First-principles data

Formula & Symmetry & System & Theory & V/N [Å^3/atom] & experimental value \\
\hline
2H-MoTe2 & P63/mmc & +1% biaxial strain in the (0001) plane & rev-vdW-DF2 & 25.9 & unstrained MoTe2 (P63/mmc): volume 24.96 Å³/atom (diffraction) \\
Ti2Cr & Cmcm & at 8 GPa & PET-OMAD-S (machine-learned potential) & 13.7 & - \\
HfMoTiN$_{3}$ & P$\bar{3}$m1 & - & MS-PBEl & 10.4 & - \\
TiSnPtSe$_{6}$ & P3m1 & +3.6% equibiaxial strain in (0001) & HSE06+D3(BJ) & 22.4 & - \\